At the SevenNet-0 (machine-learned potential) level, Cs$_2$RbNbOF$_5$ (I4mm) ((100) plane strained biaxially by -1%) shows a mean atomic volume of 21.5 Å3/atom.

According to EAM (force field), Co$_5$PdNi$_2$ (R3m) (at a pressure of 15 GPa) has a mean atomic volume of 10.9 Å3/atom.

According to DFT (PBEsol), 1T-palladium diselenide (P-3m1) (under uniaxial strain of +1% in the [1-100] direction) has a mean atomic volume of 19.2 Å3/atom. In the lab, unstrained PdSe2 (Pbca) shows a volume of 21.20 Å³/atom (diffraction).

According to optB88-vdW, carbon diselenide (P4$_2$/mnm) (at a pressure of 1.5 GPa) has a mean atomic volume of 26.0 Å3/atom.